Formula & Symmetry & Case & Method & Remark & Result & measured \\
\hline
Rb$_{2}$TiF$_{5}$ (rubidium titanium fluoride) & P4/mmm, no. 123 & Cl-for-F substitution (2-fold site), 1 in every 20 substituted & SevenNet-l3i5 (machine-learned potential) & - & substitutional energy 2.4 eV & - \\
Cd$_{3}$ZnMg$_{2}$Se$_{4}$Te$_{2}$ & Cm, no. 8 & - & PBEsol & - & m$_{e}$* 0.10 m₀ & - \\
CaLa2RhS4O2 & P-1 & - & r2SCAN & - & mass density 4.885 g/cm³; nearest-neighbor distance averaged over all atoms 2.285 Å; a 5.907 Å; b lattice parameter 6.438 Å; c-axis lattice parameter 6.618 Å; nearest-neighbor distance averaged over O atoms 2.091 Å & - \\
SrAgCrTe$_{3}$ (strontium silver chromium telluride) & P2$_{1}$/m, no. 11 & - & PBEsol & - & magnetic moment 0.5 μB/atom & - \\
Ba$_{3}$Pd$_{2}$Cu$_{2}$ intermetallic & C2/m, no. 12 & (010) slab, film 10.9 angstroms in thickness & HISS & doubtful: it includes the strain energy of another functional's geometry & γ$_{surf}$ 0.6 J m⁻² & - \\
MgMnIn$_{4}$S$_{8}$ (magnesium manganese indium sulfide) & R3m, no. 160 & - & PET-OMat-S (machine-learned potential) & - & E$_{f}$ -0.7 eV per atom & - \\
InCr4CoSe8 & I-4m2 & As substituting for Se (next to 3 Cr and 1 In), 1 in 16 & HSE06 & - & average DOS within approximately ±0.4 eV of the Fermi level 0.194 states/eV per atom; spin polarization ratio near the Fermi energy 88.74 %; total magnetization of the cell 18.86 μ_B; maximum atom-resolved spin moment 3.233 μ_B & - \\
ScRhAs (scandium rhodium arsenide) & P31m, no. 157 & Si-for-As substitution (next to 6 Rh and 3 Sc), 1 in every 9 substituted & SevenNet-l3i5 (machine-learned potential) & - & substitutional energy -0.9 eV & - \\
Hf$_{5}$TiC$_{6}$ (hafnium titanium carbide) & P$\bar{3}$m1, no. 164 & neutral C vacancy (site 3 of 3), 36-atom supercell & r2SCAN & - & mean outward displacement of first-shell atoms from the defect site 0.100 Å; largest atomic shift in the host crystal 0.101 Å & - \\
gamma-indium monoselenide & - & two-dimensional (2D) nanosheet, 2-layer & HSE06+D3 & - & cleavage energy 0.2 J m⁻² & - \\
RuAl2 & Fddd & Na substituting for Al, 6.25% Na & HSE06 & - & calculated maximum gap around the Fermi energy 0.314 eV; calculated HOMO-LUMO energy gap ΔE$_{HL}$ 0.000 eV & undoped RuAl2 (Fddd): band gap = 0.3 eV (polycrystal, 95% dense, Arrhenius fit of resistivity above 500 K) \\
AuGeP2 & I-42d & (110) surface, 5.9 Å film & r2SCAN & - & γ$_{surf}$ 0.8 J m⁻² & - \\
Sc$_{4}$Pd$_{2}$NiZn intermetallic & R$\bar{3}$m, no. 166 & (11$\bar{2}$0) slab, film 9.2 angstroms in thickness & HSE03 & - & calculated bandgap energy 0.0 eV & - \\
VNi2Zn3 & P4/mmm & - & HISS & - & volume per atom 12 Å³/atom & - \\
cobalt(III) chloride & R$\bar{3}$, no. 148 & two-dimensional (2D) nanosheet, 1-layer-thick film & LDA & - & directionally averaged hole effective mass (harmonic mean) 2.985 m₀ & - \\
H$_{2}$CuSe$_{2}$O$_{6}$ & P2$_{1}$/c, no. 14 & Cr-for-Cu substitution, 1 in every 4 substituted & r2SCAN & not the ground state; doubtful & maximum atom-resolved spin moment 2.547 μ_B & - \\
HfTiMoCu intermetallic & P4mm, no. 99 & (110) slab, film 9.1 angstroms in thickness & mTASK & - & average DOS within approximately ±0.2 eV of the Fermi level 0.752 states/eV per atom & - \\
Be$_{17}$Ta$_{2}$ intermetallic & R$\bar{3}$m, no. 166 & neutral B interstitial, 38-atom supercell & TM & - & average DOS within approximately ±0.4 eV of the Fermi level 0.171 states/eV per atom & - \\
TiMo$_{3}$ intermetallic & Fm$\bar{3}$m, no. 225 & (110) slab, film 4.4 angstroms in thickness & SCAN+rVV10 & doubtful & average DOS within approximately ±0.2 eV of the Fermi level 1.035 states/eV per atom & - \\
Fe$_{4}$Ni$_{5}$ intermetallic & I4/mmm, no. 139 & (100) slab, film 3.8 angstroms in thickness & MACE-MPA-0 (machine-learned potential) & - & γ$_{surf}$ 2.4 J m⁻² & - \\
cobalt pyrovanadate & C2/m, no. 12 & - & HSE06 & - & magnetic moment 0.5 μB/atom & - \\
CdSiP2 & I-42d & Zn substituting for Si, 1 in 8 & LDA & - & substitutional energy 1.8 eV & - \\
Ba$_{6}$IrPt intermetallic & R$\bar{3}$, no. 148 & (10$\bar{1}$0) slab, film 11.0 angstroms in thickness & HSE06 & - & average DOS within approximately ±0.2 eV of the Fermi level 0.625 states/eV per atom & - \\
Be$_{2}$Zn$_{3}$Se$_{5}$ (beryllium zinc selenide) & R3m, no. 160 & neutral Se vacancy (site 3 of 5), 40-atom supercell & HSE06 & - & calculated maximum gap around the Fermi energy 1.877 eV; calculated HOMO-LUMO energy gap ΔE$_{HL}$ 1.877 eV & - \\
VSn$_{2}$Se$_{6}$ (vanadium tin selenide) & C2/m, no. 12 & two-dimensional (2D) nanosheet, 2-layer & LDA & - & average DOS within approximately ±0.2 eV of the Fermi level 0.516 states/eV per atom; spin polarization ratio near the Fermi energy 57.71 %; maximum atom-resolved spin moment 0.936 μ_B & - \\
HfSn$_{2}$SiO$_{6}$ & R3, no. 146 & - & optB88-vdW & doubtful: it includes the strain energy of another functional's geometry & E$_{f}$ -2.4 eV per atom & - \\
MgTaOs$_{2}$ intermetallic & P4/mmm, no. 123 & - & PBEsol & - & bulk modulus K 210 GPa & - \\
Mg2InCr3S8 & R-3m & P substituting for S (next to 3 Cr and 1 Mg), 1 in 16 & LDA & not the ground state; doubtful: it includes the strain energy of another functional's geometry & substitutional energy 2.3 eV & - \\
Mg4In2AsPN8 & Pm & - & r2SCAN & - & bulk modulus K 152 GPa & - \\
Hf2GeN & P63/mmc & - & OFR2 & doubtful: it includes the strain energy of another functional's geometry & E$_{f}$ -1.2 eV per atom & - \\
NaBaIrH$_{6}$ (sodium barium iridium hydride) & F$\bar{4}$3m, no. 216 & Ni-for-Ir substitution, 1 in every 4 substituted & TASK & - & total magnetization of the cell 1 μ_B; maximum atom-resolved spin moment 0.481 μ_B & - \\
Y$_{2}$VIr$_{3}$ intermetallic & R$\bar{3}$m, no. 166 & W-for-vanadium substitution, 1 in every 4 substituted & r2SCAN & - & a 5.566 Å; c-axis lattice parameter 12.00 Å; average nearest-neighbor distance at the 6-coordinate dopant site 2.591 Å; volumetric strain based on volume per atom 0.918 % & - \\